Formula  Space group  System  Functional  Result  experiment
scheelite-type KReO4  -  temperature: 300  Boltzmann equation in r2SCAN  average lattice thermal conductivity at 300 K (r2SCAN) 0.96 W/(m·K); lowest directional κL at 300 K (r2SCAN, phonon BTE) 0.94 W/(m·K); κL anisotropy (max/min) at 300 K from the r²SCAN phonon BTE 1.05; ⟨Γ/ω⟩ (phonon BTE, r2SCAN, 300 K) 5.7 %; relative coherence contribution to the lattice thermal conductivity at 300 K (BTE, r2SCAN) 21 %  -
cation-ordered wurtzite Zn3WN4  -  temperature: 300  Boltzmann equation in r2SCAN  average lattice thermal conductivity at 300 K (r2SCAN) 37.7 W/(m·K); lowest directional κL at 300 K (r2SCAN, phonon BTE) 32.81 W/(m·K); κL anisotropy (max/min) at 300 K from the r²SCAN phonon BTE 1.23; ⟨Γ/ω⟩ (phonon BTE, r2SCAN, 300 K) 0.6 %; relative coherence contribution to the lattice thermal conductivity at 300 K (BTE, r2SCAN) 0.0 %  -
Y2ZnN2S  P63/mmc  temperature: 300  Boltzmann equation in r2SCAN  average lattice thermal conductivity at 300 K (r2SCAN) 17.3 W/(m·K); lowest directional κL at 300 K (r2SCAN, phonon BTE) 12.73 W/(m·K); κL anisotropy (max/min) at 300 K from the r²SCAN phonon BTE 1.54; ⟨Γ/ω⟩ (phonon BTE, r2SCAN, 300 K) 0.9 %; relative coherence contribution to the lattice thermal conductivity at 300 K (BTE, r2SCAN) 1 %  -
SmInO3  P63cm  temperature: 300  Boltzmann equation in r2SCAN  average lattice thermal conductivity at 300 K (r2SCAN) 13.66 W/(m·K); lowest directional κL at 300 K (r2SCAN, phonon BTE) 13.47 W/(m·K); κL anisotropy (max/min) at 300 K from the r²SCAN phonon BTE 1.04; mean relative phonon linewidth at 300 K (r2SCAN) 1.8 %; relative coherence contribution to the lattice thermal conductivity at 300 K (BTE, r2SCAN) 4 %  -
chalcopyrite CuGaS2  -  temperature: 300  Boltzmann equation in r2SCAN  average lattice thermal conductivity at 300 K (r2SCAN) 11.1 W/(m·K)  thermal conductivity 9.3 W/(m K) (295 K)
Li2O2  P-62m  temperature: 300  Boltzmann equation in r2SCAN  average lattice thermal conductivity at 300 K (r2SCAN) 7.95 W/(m·K); lowest directional κL at 300 K (r2SCAN, phonon BTE) 6.74 W/(m·K); κL anisotropy (max/min) at 300 K from the r²SCAN phonon BTE 1.54; mean relative phonon linewidth at 300 K (r2SCAN) 5.1 %; relative coherence contribution to the lattice thermal conductivity at 300 K (BTE, r2SCAN) 14 %  -
ZnTiN2  I-42d  temperature: 300  Boltzmann equation in r2SCAN  average lattice thermal conductivity at 300 K (r2SCAN) 27.8 W/(m·K)  -
Cs2LiTaS4  Fddd  temperature: 300  Boltzmann equation in r2SCAN  average lattice thermal conductivity at 300 K (r2SCAN) 0.35 W/(m·K); lowest directional κL at 300 K (r2SCAN, phonon BTE) 0.25 W/(m·K); κL anisotropy (max/min) at 300 K from the r²SCAN phonon BTE 2.16; ⟨Γ/ω⟩ (phonon BTE, r2SCAN, 300 K) 7.7 %; relative coherence contribution to the lattice thermal conductivity at 300 K (BTE, r2SCAN) 30 %  -